PBE+D3 predicts that the (110) cubic aluminum arsenide surface (film 16.1 angstroms in thickness) has a VBM depth below vacuum of 5.31 eV. Experiment gives AlAs (F-43m) an ionisation energy of 6 eV.
PBEsol gives the (0001) ilmenite-type lithium niobate surface (R-3) (film 14.2 angstroms in thickness) a surface energy γ of 0.28 J/m².
PBEsol gives B incorporated on the Si sublattice (site 2 of 5) in Pb3Si5 (Pmm2) (substituted fraction x = 1/20) a density of states within about 0.4 eV of the Fermi energy of 0.281 states/eV per atom.
PBE+D3(BJ) gives a sheet of NbSe2 (P63/mmc) (3 layers) a vacuum work function of 5.58 eV. In experiments on NbSe2 (P63/mmc), the work function is 5.9 eV.
PBEsol predicts that a neutral As-on-Sb antisite defect in GaAlAsSb (P3m1) (36-atom host supercell, chemical potentials taken from the elemental phases) has a defect formation enthalpy ΔHf of -0.47 eV.
PBEsol predicts that the (001) MnAu2 surface (I4/mmm) (film 12.9 angstroms in thickness) has a total magnetic moment per atom of 1.38 Bohr magnetons per atom.
r2SCAN+rVV10 predicts that a 2D slab of GeIn2Te4 (R-3m) (1 monolayer) (remark: doubtful) has a cleavage energy Ecl of 0.29 J/m².
PBEsol predicts that the (11-20) InGaAsSb surface (P3m1) (film 4.3 angstroms in thickness) has an electron affinity (EA) of 3.83 eV.
WC gives VMoCo4 (C2/m) a density of states within about 0.4 eV of the Fermi energy of 1.355 states/eV per atom, a spin polarization near the Fermi level of -31.86 % and a largest local spin magnetic moment μ_spin of 0.915 μ_B.
AM05 predicts that a neutral Na monovacancy (next to 4 Ag, 1 Se and 4 Te) in Na4Ag4SeSTe2 (I4mm) (24-atom host supercell, chemical potentials taken from the elemental phases) (remark: doubtful: it includes the strain energy of another functional's geometry) has a defect formation enthalpy ΔHf of 1.91 eV.
HSE06 gives the (100) Pb3S2Se surface (C2/m) (film 19.3 angstroms in thickness) an electron affinity (EA) of 3.85 eV.
PBE gives Nb4CNS2 (P-3m1) (remark: without LO-TO splitting) a maximum zone-center phonon frequency (no LO-TO splitting) of 636 cm⁻¹.
LDA gives IrSn2 (Fm-3m) a density of states within about 0.2 eV of the Fermi energy of 0.452 states/eV per atom and a mean magnitude of the group velocity on the Fermi surface of 7.332 10⁵ m/s.
r²SCAN gives F substituting for O in LiNbO2 (P63/mmc) (1 in 16) a substitutional energy of 1.94 eV.
r²SCAN gives the (110) Li2PdAl surface (F-43m) (film 10.8 angstroms in thickness) a vacuum work function of 3.81 eV.
PBE+D3 predicts that a 2D slab of In2GaSe2S (Cm) (1 monolayer) (remark: doubtful: it includes the strain energy of another functional's geometry) has a formation enthalpy of -0.52 eV per atom.